BiSb3Se2Te4 (space group #8), two-dimensional (2D) nanosheet, layer count 2 by r2SCAN+D3(BJ) (remark: doubtful) => VBM depth below vacuum 5.0 eV
TaGeSi (space group #107) by AM05 => calculated VBM–CBM gap 0.0 eV [experiment: TaGeSi (phase not stated): band gap 0 eV (metallic, no gap)]
Au3In2Bi (space group C2/m), (010) surface, 5.4 Å film by DFT (PBE) => work function 4.2 eV
zincblende ZnTe by PET-MAD-S 1.6 (machine-learned potential) => ΔEf -0.6 eV atom⁻¹ [experiment: formation enthalpy -119.2 kJ/mol (experimental value from handbooks)]
Sn4KP3O12 (space group #161) by DFT (PBEsol) => volume per atom 15 Å3/atom [experiment: volume 16.74 Å³/atom (293 K, diffraction)]
1T-TiTe2 (space group #164), two-dimensional (2D) nanosheet, layer count 4 by DFT-LDA => cleaving energy 0.4 J/m²
Au4O3S3 (space group C2) by MACE-MPA-0 (machine-learned potential) => ΔEf 0.0 eV atom⁻¹
WMoSi4 (space group Cmmm), (010) surface, 7.9 Å film by PET-MAD-S 1.6 (machine-learned potential) => E_surf 2.1 J/m²
(110)-oriented TaCrO4 surface (space group #109), 9.3-Å-thick slab by DFT (PBE) => electron affinity χ 5.1 eV
PdCo (space group #166) by DFT (PBEsol) => magnetization M 1.1 μB per atom [experiment: PdCo (alloy, Fm-3m): saturation moment per atom 1.165 μB (magnetic induction)]
rhombohedral CrCl3 (space group #148), two-dimensional (2D) nanosheet, 1-layer slab by DFT (r2SCAN) => electron affinity χ 4.9 eV
ordered ZnS0.5Se0.5 (space group #160), neutral Zn vacancy defect (next to 3 S and 1 Se), 28-site supercell, all Δμ = 0 relative to the elemental phases by PET-OMat-S (machine-learned potential) => energy of formation 3.6 eV
AlSc3Y2N6 (space group #156) by DFT (PBE) (remark: doubtful: it includes the strain energy of another functional's geometry) => ΔEf -1.7 eV atom⁻¹
ordered Ge0.875Si0.125 (space group #146), B substitutional on Si, 1/4 substitution by AM05 (remark: doubtful: it includes the strain energy of another functional's geometry) => energy of substitution 0.6 eV
(100)-oriented NiSi surface (space group #59), 8.9-Å-thick slab by DFT (PBEsol) => density of states within about 0.2 eV of the Fermi energy 0.377 states/eV per atom
alpha′-InAg3, neutral Ag vacancy defect, supercell of 32 atoms, under silver-rich conditions by DFT (r2SCAN) => energy of formation 0.5 eV